We ran DFT-PBEsol on NbAlPb2O6 (space group P4/mmm) (under biaxial strain of +2.4% in the (110) plane) and found that its a is 3.958 Å, its c is 7.987 Å, its crystallographic density Dx is 8.371 g/cm3, its mean distance to the closest neighbouring atom is 2.109 Å, its minimum distance from Al to its nearest neighbors is 1.979 Å and its longest Al bond length in the first coordination shell is 1.984 Å.

When Ga3CoCa2 (space group Fmmm) is calculated with DFT-PBE, the a is 7.371 Å, the lattice parameter b is 8.879 Å and the c is 15.33 Å.

When PbNi2Co2Ge (space group P3m1) (under 5 GPa) is calculated with DFT-PBEsol, the a is 4.001 Å, the c is 5.436 Å, the crystallographic density Dx is 11.35 g/cm3, the mean distance to the closest neighbouring atom is 2.367 Å, the minimum distance from Ge to its nearest neighbors is 2.258 Å and the longest Ge bond length in the first coordination shell is 2.431 Å.

When ordered Si1.5Sn0.5C (space group I-4m2) is calculated with DFT-PBE, the a is 3.061 Å, the c is 19.94 Å, the crystallographic density Dx is 4.035 g/cm3, the mean distance to the closest neighbouring atom is 2.083 Å, the minimum distance from Si to its nearest neighbors is 1.884 Å and the longest Si bond length in the first coordination shell is 1.893 Å.

When TlGd2P2 (space group Cmc2_1) is calculated with PBE+U, the a is 3.969 Å, the lattice parameter b is 18.66 Å and the c is 6.601 Å.

As measured, FeCo2In (Fm-3m) has a = 5.716 Å (diffraction). When Heusler FeCo2In (space group Fm-3m) is calculated with DFT-PBEsol, the a is 5.890 Å, the crystallographic density Dx is 9.381 g/cm3 and the mean distance to the closest neighbouring atom is 2.550 Å.

We ran DFT-PBEsol on SnZnAsSb (space group R3m) and found that its a is 4.258 Å, its c is 21.18 Å, its crystallographic density Dx is 5.702 g/cm3, its mean distance to the closest neighbouring atom is 2.582 Å, its minimum distance from As to its nearest neighbors is 2.481 Å and its longest As bond length in the first coordination shell is 2.593 Å.

We ran DFT-PBE on ordered In1.25Al0.75NP (space group P3m1) (under biaxial strain of +3% in the (0001) plane) and found that its a is 3.859 Å, its c is 24.27 Å, its crystallographic density Dx is 4.430 g/cm3, its mean distance to the closest neighbouring atom is 2.236 Å, its minimum distance from In to its nearest neighbors is 2.182 Å and its longest In bond length in the first coordination shell is 2.481 Å.

When AlB5As6 (space group Amm2) is calculated with rev-vdW-DF2 (remark: doubtful), the a is 7.263 Å.

When Zr5HfN6 (space group C2/m) (under biaxial strain of +1.5% in the (010) plane) is calculated with DFT-r2SCAN, the a is 17.08 Å, the lattice parameter b is 3.199 Å, the c is 5.691 Å, the crystallographic density Dx is 8.143 g/cm3, the mean distance to the closest neighbouring atom is 2.278 Å and the minimum distance from Hf to its nearest neighbors is 2.249 Å.

We ran PBE+D3(BJ) on ordered Cd0.5Zn0.5SnO2 (space group P4mm) (under 1.5 GPa) and found that its a is 3.973 Å, its c is 15.69 Å, its crystallographic density Dx is 6.426 g/cm3, its mean distance to the closest neighbouring atom is 2.168 Å, its minimum distance from Cd to its nearest neighbors is 2.175 Å and its longest Cd bond length in the first coordination shell is 2.183 Å.

We ran PBE+D3(BJ) on ordered W0.5Mo0.5Se0.25Te1.75 (space group Pm) (under biaxial strain of +1% in the (001) plane) and found that its a is 6.346 Å, its lattice parameter b is 3.486 Å, its c is 13.19 Å, its crystallographic density Dx is 8.761 g/cm3, its mean distance to the closest neighbouring atom is 2.696 Å and its minimum distance from W to its nearest neighbors is 2.527 Å.

When Cd2AsCl (space group P3m1) (under biaxial strain of -2.4% in the (0001) plane) is calculated with DFT-PBE, the a is 4.400 Å, the c is 7.222 Å, the crystallographic density Dx is 4.597 g/cm3, the mean distance to the closest neighbouring atom is 2.624 Å, the minimum distance from Cd to its nearest neighbors is 2.561 Å and the longest Cd bond length in the first coordination shell is 2.810 Å.

In the lab, CaC2 (I4/mmm) shows a = 3.878, c = 6.383 Å (tetragonal) and a density of 2.22 g/cm³ (specific gravity). When CaC2-I (space group I4/mmm) is calculated with DFT-r2SCAN, the a is 3.873 Å, the c is 6.406 Å, the crystallographic density Dx is 2.216 g/cm3 and the mean distance to the closest neighbouring atom is 1.695 Å.

When Cr2RbF7 (space group P2/m) is calculated with PBE+U, the a is 6.309 Å, the lattice parameter b is 3.920 Å, the c is 6.967 Å and the ∠(a, c) of the conventional cell is 100.5 degrees.

When a sheet of TaMoSe4 is calculated with DFT-r2SCAN, the a is 3.408 Å, the lattice parameter b is 5.912 Å, the mean distance to the closest neighbouring atom is 2.557 Å, the vertical distance between the top and bottom atoms is 3.326 Å, the minimum distance from Se to its nearest neighbors is 2.554 Å and the longest Se bond length in the first coordination shell is 2.593 Å.

When Sn2NiCu3Ag2 (space group Pm) (uniaxial strain ∥ [001]: +1%) is calculated with DFT-PBEsol, the a is 4.990 Å, the lattice parameter b is 4.372 Å, the c is 5.541 Å, the crystallographic density Dx is 9.649 g/cm3, the mean distance to the closest neighbouring atom is 2.645 Å and the minimum distance from Ag to its nearest neighbors is 2.652 Å.

We ran DFT-PBE on AlZn2Ni3 (space group P4/mmm) and found that its a is 2.781 Å, its c is 9.404 Å, its crystallographic density Dx is 7.619 g/cm3, its mean distance to the closest neighbouring atom is 2.499 Å, its minimum distance from Al to its nearest neighbors is 2.475 Å and its longest Al bond length in the first coordination shell is 2.781 Å.

We ran DFT-PBEsol on AgPt (space group P-6m2) (uniaxial strain ∥ [0001]: +2.25%) and found that its a is 2.744 Å, its c is 4.861 Å, its crystallographic density Dx is 15.88 g/cm3, its mean distance to the closest neighbouring atom is 2.744 Å, its minimum distance from Pt to its nearest neighbors is 2.744 Å and its longest Pt bond length in the first coordination shell is 2.901 Å.

We ran DFT-PBEsol on SnSi5C6 (space group P3m1) and found that its a is 3.158 Å, its c is 15.57 Å, its crystallographic density Dx is 4.088 g/cm3 and its mean distance to the closest neighbouring atom is 1.896 Å.

We ran DFT-PBEsol on ordered Sn0.5Ge0.5 (space group Pmma) (uniaxial strain ∥ [100]: -1.6%) and found that its a is 4.233 Å, its lattice parameter b is 4.338 Å, its c is 6.195 Å, its crystallographic density Dx is 5.587 g/cm3, its mean distance to the closest neighbouring atom is 2.583 Å and its minimum distance from Sn to its nearest neighbors is 2.646 Å.

When Sb4N3F3 (space group C2/m) is calculated with DFT-PBEsol (remark: doubtful), the a is 12.58 Å.

When ordered Si0.5Ge0.5 (space group Cm) (uniaxial strain ∥ [100]: -1.5%) is calculated with DFT (LDA), the a is 14.26 Å, the lattice parameter b is 3.895 Å, the c is 9.329 Å, the crystallographic density Dx is 4.031 g/cm3, the mean distance to the closest neighbouring atom is 2.358 Å and the minimum distance from Si to its nearest neighbors is 2.332 Å.

When ordered HgS0.5Te0.5 (space group P3m1) (under biaxial strain of -2% in the (0001) plane) is calculated with DFT-r2SCAN, the a is 4.340 Å, the c is 14.73 Å, the crystallographic density Dx is 7.753 g/cm3, the mean distance to the closest neighbouring atom is 2.650 Å, the minimum distance from Te to its nearest neighbors is 2.784 Å and the longest Te bond length in the first coordination shell is 2.829 Å.

In experiments on BiAsO4 (I41/a), a = 5.08, c = 11.7 Å (tetragonal) and the density is 7.64 g/cm³ (tetrarooseveltite, scheelite type, from X-ray cell). When scheelite-type BiAsO4 is calculated with DFT-PBEsol, the a is 5.107 Å, the c is 11.65 Å, the crystallographic density Dx is 7.608 g/cm3 and the mean distance to the closest neighbouring atom is 1.839 Å.

As measured, unstrained Al4C3 (R-3m) has a = 3.338, c = 25.002 Å (powder X-ray diffraction). As measured, unstrained Al4C3 (hexagonal, R-3m) has a density of 2.99 g/cm³. When rhombohedral Al4C3 (uniaxial strain ∥ [0001]: +1%) is calculated with DFT-PBEsol, the a is 3.335 Å, the c is 25.24 Å, the crystallographic density Dx is 2.951 g/cm3, the mean distance to the closest neighbouring atom is 1.974 Å, the minimum distance from C to its nearest neighbors is 1.933 Å and the longest C bond length in the first coordination shell is 2.192 Å.

When Ni4Pt2FeCo (space group Pmmm) is calculated with DFT (LDA), the a is 3.580 Å, the lattice parameter b is 3.587 Å, the c is 7.151 Å, the crystallographic density Dx is 13.38 g/cm3 and the mean distance to the closest neighbouring atom is 2.528 Å.

We ran DFT-PBEsol on Al10Co3PtRh (space group Pm) (under biaxial strain of +2.25% in the (001) plane) and found that its a is 5.094 Å, its lattice parameter b is 4.248 Å, its c is 11.37 Å, its crystallographic density Dx is 5.143 g/cm3, its mean distance to the closest neighbouring atom is 2.447 Å and its minimum distance from Co to its nearest neighbors is 2.362 Å.

We ran DFT-PBE on ordered In0.5Ga0.5P0.5As0.5 (space group Pmm2) and found that its a is 4.110 Å, its lattice parameter b is 4.139 Å, its c is 5.885 Å, its crystallographic density Dx is 4.817 g/cm3 and its mean distance to the closest neighbouring atom is 2.486 Å.

We ran DFT-PBE on Mg4PdZn (space group C2/m) (+1% uniaxial strain along [010]) and found that its a is 10.62 Å, its lattice parameter b is 3.355 Å, its c is 6.650 Å, its crystallographic density Dx is 3.975 g/cm3, its mean distance to the closest neighbouring atom is 2.774 Å and its minimum distance from Pd to its nearest neighbors is 2.758 Å.

In the lab, unstrained NbKO3 (Amm2) shows a density of 4.64 g/cm³ (298 K). We ran DFT-PBEsol on rhombohedral NbKO3 (space group R3m) (uniaxial strain ∥ [11-20]: -1%) and found that its a is 5.665 Å, its c is 6.957 Å, its crystallographic density Dx is 4.674 g/cm3, its mean distance to the closest neighbouring atom is 2.068 Å, its minimum distance from Nb to its nearest neighbors is 1.875 Å and its longest Nb bond length in the first coordination shell is 2.171 Å.

When Ni2Nd5Tb3Mg2 (space group F-43m) is calculated with DFT-PBE, the a is 13.88 Å.